First-principles data

Formula	Space group	Functional	Remark	Formation enthalpy [eV atom⁻¹]	measured
Ru2CuAl6	C2/m	DFT (PBEsol)	-	-0.47	-
scandium phosphide	P63/mmc	DFT (PBE)	doubtful: it includes the strain energy of another functional's geometry	-1.49	ScP (Fm-3m): formation enthalpy = -343 kJ/mol (298 K, Knudsen effusion at 1767-2209 K)
InAl2N3	Cm	DFT-LDA	-	-1.18	-
titanium tungsten nitride TiWN	P3m1	DFT (PBE)	-	-0.77	-
Ga3In2AsSb4	Cm	DFT (PBEsol)	-	-0.12	-
Sn2PtS4Se2	P3m1	PBE+D3(BJ)	-	-0.45	-
GeSiO4	C2	DFT (PBE)	-	-2.13	-
hafnium titanium vanadium nitride HfTiVN3	P3m1	PET-OMat-S (machine-learned potential)	-	-1.52	-